formula  symmetry  case  method  remark  calculated band gap [eV]  measured
BaSnF4  P4/nmm  sheet, 1 layer  HSE06@PBE  -  5.16  -
NbZn3  -  (111) film, about 9 Å thick, with Cd for the outermost Zn  DFT-PBE  -  0.00  -
triclinic RuP4  -  -  DFT-PBE  -  1.11  band gap = 0.64 eV (h, triclinic, powder, 400 to 550 K, thermal gap, twice the resistivity activation energy, resistivity vs temperature)
CuAlI4  C2/m  sheet, 3 layers  hybrid DFT (HSE06)  -  1.48  -
alpha-SnO  P4/nmm  sheet, 3 layers  DFT (LDA)  -  0.65  SnO (P4/nmm): optical gap = 4.2 eV (nanostructure, 1 layer, electron energy-loss onset)
LiBi2NbO6  Pm  -  WC  -  2.47  -
Sb2SeS2  -  sheet  PBE0@PBE  -  1.81  -
In2Ga2Se3Te  Pm  -  HSE06@PBE  -  0.87  -
Al6P3SbAs2  Pm  -  PBE+D3(BJ)  -  0.67  -
NaLuS2  R-3m  (11-20)-oriented surface, 7.7 Å thin film  DFT-PBEsol  -  2.50  -
B2 CoFe  -  (110)-oriented surface, 12.1 Å thin film  DFT (LDA)  -  0.00  bulk CoFe (phase not stated): band gap = 0 eV (metallic, no gap)
alpha-CsCl  -  (110)-oriented surface, 17.3 Å thin film  WC  -  4.61  bulk CsCl (Pm-3m): band gap = 8.3 eV
TiSiO4  Cmmm  -  DFT-PBE  -  1.13  -
CdMnTe2  P3m1  -  PBE+U  not the ground state  0.91  CdMnTe2 (alloy, F-43m): band gap = 2.2 eV (293 K, optical absorption edge)
GeO  -  sheet  DFT (r2SCAN)  -  3.18  -
GeSb2Te4  R3m  -  HSEsol  doubtful: the step to a band edge, which was taken from another method's bands, may not hold here  0.43  -